DFT results

With HSE06, we obtain for trigonal barium cobalt niobium oxide (Ba3CoNb2O9) [P-3m1] a highest spin magnetic moment among all atomic sites of 2.719 Bohr magnetons. In experiments on it, the ordered moment is 1.02 μB (for Co, 0.244 K, neutron powder diffraction).
With r2SCAN+rVV10, we obtain for orthorhombic niobium tungsten titanium telluride (NbWTi2Te8) [Pmm2] an electronic density of states near the Fermi level (within about 0.4 eV) of 0.485 states/eV per atom.
With MEAM (force field), we obtain for monoclinic Cr-Mn compound Cr2Mn [C2/m] (+3% equibiaxial strain in (010)) a strain energy of 14.66 meV/atom and an average in-plane stress (tensile positive) of 5.283 GPa.
With PBEsol, we obtain for tetragonal Au1 Cs5 O2 Se1 [P4/mmm] (fixed Cs5AuO2Te cell) a lowest photon energy hν with α ≥ 10 μm⁻¹ of 2.518 eV, a reflectivity at 589 nm of 15.62 %, a 589 nm refractive index of 2.306, an optical extinction coefficient at a wavelength of 589 nm of 0.051, a 193 nm refractive index of 1.529 and an optical extinction coefficient at a wavelength of 193 nm of 0.907.
Calculations on hexagonal lithium bismuth oxide (LiBiO2) [P63/mmc] with PBEsol yield a hole effective mass (harmonic mean over directions) of 1.573 m_0, a stiffness matrix element C11 of 127.7 GPa, a stiffness matrix element C12 of 56.36 GPa, a stiffness matrix element C13 of 58.93 GPa and a stiffness matrix element C33 of 180.4 GPa.
Calculations on rhombohedral In1 O6 Sb1 Sc2 [R3] (fixed Sc2BiSbO6 cell) with B3LYP yield a calculated Eg of 3.1 eV.
Calculations on tetragonal titanium cobalt germanide (TiCo4Ge3) [I4/mmm] with PBEsol+DMFT yield a long-time d-shell moment in the paramagnet (maximum over sites) of 0.367 Bohr magnetons, a largest unscreened (instantaneous) d-shell local moment of 1.578 Bohr magnetons and a mass enhancement m*/m of 1.628.
Calculations on orthorhombic Ti-Fe compound Ti5Fe [Cmmm] with PET-OMat-S (machine-learned potential) yield a lowest Γ-point phonon frequency excluding acoustic modes (imaginary reported as negative) of 108.5 cm-1.
With r²SCAN, we obtain for tetragonal In-Ga compound InGa2 [I4/mmm] (fixed InSn2 cell) an electronic density of states near the Fermi level (within about 0.2 eV) of 0.493 states/eV per atom, a mean Fermi velocity ⟨vF⟩ of 9.026 10⁵ m/s, a stiffness matrix element C11 of 8.65 GPa, a stiffness matrix element C12 of 2.72 GPa, a stiffness matrix element C13 of 2.80 GPa and a stiffness matrix element C33 of -5.12 GPa.
With HSE06, we obtain for monoclinic Bi2 O2 Se3 Sr2 [C2/m] (pressure: 6 GPa) a lattice parameter along the a axis of 12.98 Å, a unit-cell edge length b of 3.983 Å, a lattice constant c of 9.144 Å, a crystal density of 7.162 g/cm3, a mean nearest-neighbour distance of 2.408 Å and a distance from strontium to the closest atom in its first coordination shell of 2.417 Å.
Calculations on tetragonal O1 S1 Zr1 [P4/nmm] (fixed UOS cell) with PBEsol yield an incompressibility of 85 GPa.
Calculations on hexagonal Cl1 N1 Pd2 [P-6m2] with rev-vdW-DF2 yield a crystal density of 6.088 g/cm3, a mean nearest-neighbour distance of 2.133 Å, a lattice parameter along the a axis of 3.607 Å, a lattice constant c of 19.05 Å and a mean radius of the first coordination shell around the palladium site of 2.066 Å.
Calculations on cubic Ti-Zr-Al compound TiZrAl4 [F-43m] with r²SCAN yield a mean atomic volume of 17 Å^3/atom.
Calculations on monoclinic Li-Al compound Li5Al2 [C2/c] with PET-OMAD-S (machine-learned potential) yield a mean atomic volume of 17 Å^3/atom.
With HSE06, we obtain for tetragonal Hf1 O4 Si1 [I41/amd] (uniaxially strained by -1% along [001]) a strain energy of 1.502 meV/atom and an axial stress under uniaxial loading (tensile positive) of -4.352 GPa.
With r²SCAN, we obtain for TiCo [Pnma] an electronic density of states near the Fermi level (within about 0.2 eV) of 0.854 states/eV per atom.
Calculations on tetragonal Co-Pt-Pd compound CoPt2Pd5 [I4/mmm] (AFM stacking of FM (101) layers) with r²SCAN (remark: doubtful: the cells may be in different spin or electronic states, so their differences needn't come from the stated change) yield a mean atomic volume of 15 Å^3/atom.
With GFN1-xTB (tight binding), we obtain for Pb3SnSe3Te [Amm2] (-3% biaxial strain in the (001) plane) a mean atomic volume of 25 Å^3/atom.
With r2SCAN+D3(BJ), we obtain for triclinic C14H12F12I2N2 [P-1] (pressure: 2 GPa) a lowest Γ-point phonon frequency excluding acoustic modes (imaginary reported as negative) of 40.84 cm-1.
Calculations on tetragonal samarium chromium molybdenum oxide (Sm2CrMoO8) [I-4m2] (uniaxially strained by +1.5% along [001]) with PBEsol yield an average transverse strain of -0.417 %.
With PET-MAD-S 1.6 (machine-learned potential), we obtain for GaAl4N2As3 [I-4m2] a lowest Γ-point phonon frequency excluding acoustic modes (imaginary reported as negative) of 73.51 cm-1.
With vdW-DF-cx, we obtain for monoclinic cadmium bismuth oxide (Cd2Bi2O7) [C2/m] an electronic density of states near the Fermi level (within about 0.4 eV) of 0.329 states/eV per atom.
With r²SCAN, we obtain for rhombohedral calcium magnesium rhodium oxide (Ca2MgRhO6) [R-3] (-3.6% equibiaxial strain in (0001)) (remark: not the ground state) a (0001) out-of-plane strain of 3.414 %.
With r²SCAN, we obtain for rhombohedral rubidium potassium lithium antimonide (Rb3K2LiSb2) [R-3m] an enthalpy of formation of -0.6 eV per atom.